First-principles data

| formula | symmetry | case | experimental value | theory | remark | result |
|---|---|---|---|---|---|---|
| Ga2P2SnO8 | P-3, #147 | lattice fixed to that of In2P2SnO8 | - | HSEsol | - | computed minimum direct energy gap 5.052 eV |
| C2H9N4O4P | Cc, #9 | at a pressure of 3 GPa | - | revPBE0 | - | computed minimum direct energy gap 7.283 eV |
| tantalum oxide (Ta2O5) | C2/m, #12 | uniaxially strained by +2.4% along [001] | unstrained Ta2O5 (Amm2): band gap 4.0 eV (powder, diffuse reflectance) | DD-r2SCANH | - | computed minimum direct energy gap 6.195 eV |
| ZnSnSeTe | Cc, #9 | - | - | HSE06 | - | computed minimum direct energy gap 1.059 eV |
| BiCaPO6 | P312, #149 | - | - | HSE06 | - | computed minimum direct energy gap 3.447 eV; hole conductivity effective mass (directional harmonic mean) 4.673 m₀ |
| C12H28NiP2Se4 | P21/c | at 6 GPa | - | r2SCAN+rVV10 | - | computed minimum direct energy gap 1.385 eV |
| C6H6In2F2O4 | P-1, #2 | - | - | ωB97X | - | computed minimum direct energy gap 9.365 eV |
| Ga4AgCuAs2Te4 | C222, #21 | at a pressure of 4 GPa | - | HSE06 | - | computed minimum direct energy gap 1.015 eV |
| GaCa2BaO4F | I4/mcm, #140 | -3% (001) biaxial strain, out-of-plane dimension fixed | - | HSE06 | - | computed minimum direct energy gap 6.417 eV; energy difference ΔE with respect to the unstrained lattice 21.04 meV/atom; mean biaxial stress (tension positive) -8.054 GPa |
| C16H11ISe | P1, #1 | - | - | rVV10 | - | computed minimum direct energy gap 1.046 eV |
| InSb3S3Te3 | Pm, #6 | - | - | LDA | doubtful: the gap is so narrow that the bands may be crossed or inverted | computed minimum direct energy gap 0.567 eV |
| rutile TiO2 | P42/mnm, #136 | - | smallest direct gap 3.2 eV (rutile) | B3LYP | - | computed minimum direct energy gap 3.594 eV |
| GeSiO3 | Pm-3m, #221 | - | - | HSE06 | - | computed minimum direct energy gap 3.514 eV; median ħω of optical transitions 7.749 eV |
| C4H5N3O2 | P1, #1 | - | - | LDA | - | computed minimum direct energy gap 2.272 eV |
| chalcopyrite-type SnZnP2 | - | biaxially strained by +2% in the (001) plane | unstrained SnZnP2 (I-42d): band gap 1.66 eV (298 K, direct) | PBEsol+D3(BJ) | - | computed minimum direct energy gap 0.753 eV |
| GeBi2Te4 | R-3m, #166 | - | band gap 0.18 eV | r2SCAN+rVV10 | - | computed minimum direct energy gap 0.858 eV |